How well do first-principles methods describe TlAsSe2 (P21/c)?

Volume. Calculations give 25.9 Å³/atom with HSE06+D3, 26.31 Å³/atom with DFT-PBEsol, 29.38 Å³/atom with r²SCAN-L, 30.37 Å³/atom with DFT-PBE, 25.01 Å³/atom with DFT (LDA), 27.71 Å³/atom with AM05, 27.16 Å³/atom with HSEsol, 28.47 Å³/atom with SCAN, 27.68 Å³/atom with rev-vdW-DF2, 27.45 Å³/atom with r²SCAN+rVV10, 27.42 Å³/atom with optB86b-vdW, 26.82 Å³/atom with PBE+D3, 26.13 Å³/atom with revPBE+D3 and 29.04 Å³/atom with DFT (r2SCAN). Measurements give 27.29 Å³/atom (293 K, diffraction).